Q: What does r²SCAN give for orthorhombic manganese thorium selenide (MnThSe3) in Cmcm?
A: The band gap pressure coefficient is -32.3 meV/GPa, the calculated change in band gap per unit volumetric strain is 2.21 eV, the calculated hydrostatic deformation potential of the lowest direct gap (dE/d ln V) is 3.17 eV, the slope of ln(magnetic moment) vs. ln(volume) is 0.22 and the K is 68.5 GPa.

Task: estimate the r²SCAN result for TlNO2 in P3121.
Answer: band gap pressure coefficient -122 meV/GPa, calculated change in band gap per unit volumetric strain 3.23 eV, calculated hydrostatic deformation potential of the lowest direct gap (dE/d ln V) 3.12 eV and K 26.5 GPa

Task: estimate the r²SCAN+rVV10 result for monoclinic lanthanum silver telluride (LaAgTe2) in P21/c.
Answer: band gap pressure coefficient -45.5 meV/GPa, calculated change in band gap per unit volumetric strain 2.05 eV, calculated hydrostatic deformation potential of the lowest direct gap (dE/d ln V) 2.05 eV and K 45.0 GPa

Q: What does r²SCAN give for orthorhombic BaVO3Cl in Pnma?
A: The band gap pressure coefficient is -47.2 meV/GPa, the calculated change in band gap per unit volumetric strain is 2.61 eV, the calculated hydrostatic deformation potential of the lowest direct gap (dE/d ln V) is 2.34 eV and the K is 55.2 GPa.

Task: estimate the r²SCAN+U result for trigonal barium strontium molybdenum oxide (Ba3SrMo2O9) in P-3m1.
Answer: band gap pressure coefficient -21.7 meV/GPa, calculated change in band gap per unit volumetric strain 2.06 eV, calculated hydrostatic deformation potential of the lowest direct gap (dE/d ln V) 0.75 eV, slope of ln(magnetic moment) vs. ln(volume) 0.46 and K 94.8 GPa

Q: What does r²SCAN+rVV10 give for orthorhombic BaCuScTeSe2 in Cmcm?
A: The band gap pressure coefficient is -7.2 meV/GPa, the calculated change in band gap per unit volumetric strain is 0.33 eV, the calculated hydrostatic deformation potential of the lowest direct gap (dE/d ln V) is -0.34 eV and the K is 46.2 GPa.

Q: What does r²SCAN+rVV10 give for monoclinic Rb5BrCl4 in C2/m?
A: The band gap pressure coefficient is 162 meV/GPa, the calculated change in band gap per unit volumetric strain is -2.89 eV, the calculated hydrostatic deformation potential of the lowest direct gap (dE/d ln V) is -2.89 eV and the K is 17.8 GPa.

Q: What does r²SCAN+rVV10 give for monoclinic Sb(SeO3)F in P21/m?
A: The band gap pressure coefficient is -70.1 meV/GPa, the calculated change in band gap per unit volumetric strain is 1.55 eV, the calculated hydrostatic deformation potential of the lowest direct gap (dE/d ln V) is 0.27 eV and the K is 22.1 GPa.

Task: estimate the r²SCAN+rVV10 result for SnSb6Te10 in R-3m.
Answer: band gap pressure coefficient -119 meV/GPa, calculated change in band gap per unit volumetric strain 3.61 eV, calculated hydrostatic deformation potential of the lowest direct gap (dE/d ln V) 3.61 eV and K 30.3 GPa

Task: estimate the r²SCAN+rVV10 result for Rb3BAs2 in C2/c.
Answer: band gap pressure coefficient 164 meV/GPa, calculated change in band gap per unit volumetric strain -2.98 eV, calculated hydrostatic deformation potential of the lowest direct gap (dE/d ln V) -0.19 eV and K 18.2 GPa

Task: estimate the r²SCAN result for CrN in Cmcm.
Answer: band gap pressure coefficient -1.1 meV/GPa, calculated change in band gap per unit volumetric strain 0.29 eV, calculated hydrostatic deformation potential of the lowest direct gap (dE/d ln V) 1.31 eV, slope of ln(magnetic moment) vs. ln(volume) 0.70 and K 261 GPa
In the lab, CrN (Pnma) shows a bulk modulus of 262 GPa (powder, 295 K, synchrotron XRD in a diamond-anvil cell).

Task: estimate the r²SCAN result for pseudolyonsite (copper(II) orthovanadate).
Answer: band gap pressure coefficient -3.9 meV/GPa, calculated change in band gap per unit volumetric strain 0.22 eV, calculated hydrostatic deformation potential of the lowest direct gap (dE/d ln V) 0.48 eV, slope of ln(magnetic moment) vs. ln(volume) 0.10 and K 57.8 GPa
In the lab, Cu3V2O8 (phase not stated) shows a bulk modulus of 52 GPa.